DFT results

Formula, Symmetry, System, Theory, Remark, Result, measured
ScAlN2, Cm, -, PBEsol, doubtful: the cell and its end members may not have kept one structure, "energy of mixing ΔE_mix (reference states: AlN and ScN, both in space group P63mc) 114.9 meV atom⁻¹", -
niobium phosphide NbP, #109, "neutral interstitial niobium, 36-atom cell", r2SCAN, -, maximum host-atom displacement Δr_max 0.474 Å, -
CGe2Si3, #119, "nitrogen replacing carbon, 1 in 5", PBEsol, doubtful: it includes the strain energy of another functional's geometry, energy of substitution -2.38 eV, -
yttrium aluminum oxide YAlO3, #167, -, r2SCAN, -, average volume per atom 10.1 Å³/atom, YAlO3 (P63/mmc): volume 12.34 Å³/atom (diffraction)
Ba2Sn, Pnma, "(010) surface, 8.3 Å film", PBE+D3(BJ), doubtful: it includes the strain energy of another functional's geometry, surface energy σ 0.63 J/m², -
WMoS4, Pmmn, "sheet, 2 layers", r2SCAN+D3(BJ), -, calculated bandgap 1.37 eV, "WMoS4 (alloy, P63/mmc): optical gap 1.87 eV (1 layer, reflectance contrast at room temperature)"
Tl3AsSe2S, Cm, "(010) surface, 9.6 Å film", WC, -, ionization potential 4.56 eV, -
ordered Si0.25Ge0.75O2, #143, -, PBEsol, -, highest zone-center phonon frequency of the computed cell 1114 cm-1, -
AlAs2GaIn2P2, #6, -, PBE0@PBE, -, calculated bandgap 1.75 eV, -
cesium lithium chloride CsLi2Cl3, #63, "cadmium replacing lithium, 1 in 8", PBEsol, -, net spin magnetic moment per cell 1 Bohr magnetons; largest local magnetic moment (spin contribution) 0.203 Bohr magnetons, -
ruthenium tungsten oxide RuWO5, #38, -, PBEsol, -, lowest optical phonon frequency at Γ (imaginary shown as negative) 69.58 cm-1, -
chalcopyrite MgSiN2, I-42d, "(110) surface, 9.8 Å film", r2SCAN, -, ionization potential 5.53 eV, -
(11-20)-oriented intermetallic PdAu surface, #166, 10.1 Å film, PBE, -, surface energy σ 1.28 J/m², -
intermetallic TaW, -, "thin (010)-oriented layer, about 9 Å thick ({110} on the underlying cubic axes), with Nb for the outermost Ta", PBE, -, work function φ 4.64 eV, -
Ba3Zr2O7, I4/mmm, "neutral O vacancy (site 3 of 3), 24-atom cell, from the pure elements", MACE-MPA-0 (machine-learned potential), -, E_form 6.02 eV, -
BaF2I2Sr, #11, "oxygen replacing fluorine (next to 1 Ba, 2 F and 2 Sr), 1 in 8", PBEsol, -, net spin magnetic moment per cell 0.999 Bohr magnetons; largest local magnetic moment (spin contribution) 0.513 Bohr magnetons, -